First-principles data

When KSCN (Pbcm) is measured, the density is 1.89 g/cm³ (293 to 298 K).
Q: What does HSE06 give for potassium sulfocyanate (Pbcm, No. 57)?
A: The theoretical least direct gap is 5.40 eV, the density is 1.84 g/cm³ and the energy above competing phases is 86 meV/atom.

In experiments on NdZnAsO (P4/nmm), the band gap is 1.9 eV (optical).
Q: What does HSE06 give for NdZnAsO (P4/nmm, No. 129) (remark: 4f levels left out)?
A: The theoretical least direct gap is 1.64 eV and the theoretical band gap with spin-orbit coupling is 1.53 eV.